[DFT-HSE06] Bi1 O9 Ru3 in P3c1, #158: calculated energy gap = 1.08 eV
[DFT-r2SCAN] Al4 Ni9 Ta3 in Pm-3m, #221: formation energy = -0.42 eV per atom
[r2SCAN+rVV10] O6 Sb1 Sc1 Ti1 in Pnc2, #30: density ρ = 5.19 g/cm^3, signed distance to the hull of all other phases (positive above) = 10 meV/atom, E_coh = 6.09 eV per atom
[PBEsol+DMFT at 600 K] O6 Sc1 V2 in Cm, #8: relative DMFT spectral weight of the magnetic ions at the poorer gap edge (taken as 0 for no gap or a gap set by a wide band) = 21 %
[DFT-r2SCAN] H6 Mn1 Na1 Rb2 in Fm-3m, #225: magnetic moment = 0.40 Bohr magnetons per atom
[DFT-r2SCAN] C2 Co3 Cr6 Ni1 Si2(01-12) surface in R-3m, #166: γ_surf = 2.87 J/m²
[DFT-r2SCAN] Mg1 Np1 O6 Ru1 in Pmmm, #47: magnetic moment = 0.00 Bohr magnetons per atom
[DFT-r2SCAN] Ir1 Mn1 Ni1 Sn1 V4 in Pmm2, #25: magnetic moment = 0.00 Bohr magnetons per atom
[DFT-r2SCAN] Co3 Rh5 in P-6m2, #187: bulk modulus B_0 = 247 GPa
[DFT-r2SCAN] WFeB in Pnma, (103) surface: γ_surf = 3.34 J/m²
[r2SCAN+rVV10] As4 Ge1 Sn2 in C2/m, #12: formation energy = -0.03 eV per atom
[r2SCAN+rVV10] Sc3InSe6 in P2: magnetic moment = 0.00 Bohr magnetons per atom
[r2SCAN+U] CoRuO2(BO3) in P21/c: magnetic moment = 0.12 Bohr magnetons per atom
[DFT-r2SCAN] K3Cu2F9 in R-3c: bulk modulus B_0 = 30 GPa
[r2SCAN+rVV10] Br1 S1 V1 in P21/m, #11: bulk modulus B_0 = 31 GPa
[DFT-r2SCAN] F10 H1 N3 O16 P2 Zr4 in P1, #1: density ρ = 2.44 g/cm^3, signed distance to the hull of all other phases (positive above) = 81 meV/atom
[DFT-PBEsol] dicobalt phosphide in Pnma, #62: V/N = 10.2 A^3/atom; vs experiment: volume = 10.92 Å³/atom (diffraction)
[r2SCAN+rVV10] Cs2O in P-3m1: density ρ = 4.81 g/cm^3, E_coh = 2.66 eV per atom; vs experiment: Cs2O (R-3m): cohesive energy = 179.6 kcal/mol (experimental atomization energy per formula unit); Cs2O (anti-CdCl2 type, R-3m): density = 4.6 g/cm³ (powder, directly observed, not X-ray density)
[r2SCAN+rVV10] O7 Si2 W1 in C2, #5: V/N = 12.7 A^3/atom
[the RPA on the spins' coupling (on r2SCAN+U's orbitals)] manganese ferrite in P4122, #91: FM stabilisation energy in the random-phase approximation (RPA) = -256 meV per magnetic atom
[DFT-r2SCAN] Cr6 Ge6 Hf1 Ti5(110) surface in P21/m, #11: γ_surf = 1.97 J/m²
[DFT-PBEsol] Co1 Pd3 S4(111) surface in P42/m, #84: γ_surf = 0.76 J/m²
[DFT-HSE06] orthorhombic lanthanum ferrite: calculated energy gap = 3.66 eV
[derived from the RPA on a second structure type (on r2SCAN's orbitals)] CuH in P63mc: abs(E_RPA − E_RPA(rock salt)) = 154 meV/atom
[DFT-r2SCAN] Sr2SbF in Cmcm: formation energy = -2.39 eV per atom
[r2SCAN+U] Mn1 O5 Sr3 in P4/nmm, #129: formation energy = -2.80 eV per atom
[r2SCAN+DMFT at 600 K with a fixed double counting, paramagnetic] Fe4 Nb1 W1 in P63mc, #186, double counting: fixed, bands: r2scan, kelvin: 600: charge gap of the paramagnetic DMFT solution = 0.0 eV, DMFT mass enhancement 1/Z = 1.42, DMFT-calculated electronic heat capacity coefficient per f.u. = 23.7 mJ/(mol K²), largest PM-state long-lived site magnetic moment along one axis calculated with DMFT = 0.38 μ_B, largest DMFT instantaneous on-site magnetic moment (z component) = 1.82 μ_B
[DFT (HSE06)] Cd3 Cu1 O4 in C2/m, #12, start: HSE06: HSE06 starting-point band gap for G0W0 = 1.14 eV
[DFT-r2SCAN] La3 Mo1 O6 in C2/m, #12: calculated smallest valence-to-conduction band separation at the same k-point = 1.40 eV
[r2SCAN+U] Ba1 Cl6 Ni2 in P-31m, #162 (remark: the magnetic order is undecided): highest magnetic moment on any atom = 1.69 μ_B, magnetic polarization J = 0.20 T, energy by which FM order is favored over the best competing order = 0.0 meV per magnetic atom
[DFT-HSE06] As1 Ca1 K8 O24 Re1 Sr1 W4 in R3, #146: magnetic moment = 0.00 Bohr magnetons per atom
[PBEsol+DMFT at 600 K with a fixed double counting] C14 Laves phase NbFe2: relative DMFT spectral weight of the magnetic ions at the poorer gap edge (taken as 0 for no gap or a gap set by a wide band) = 0.00 %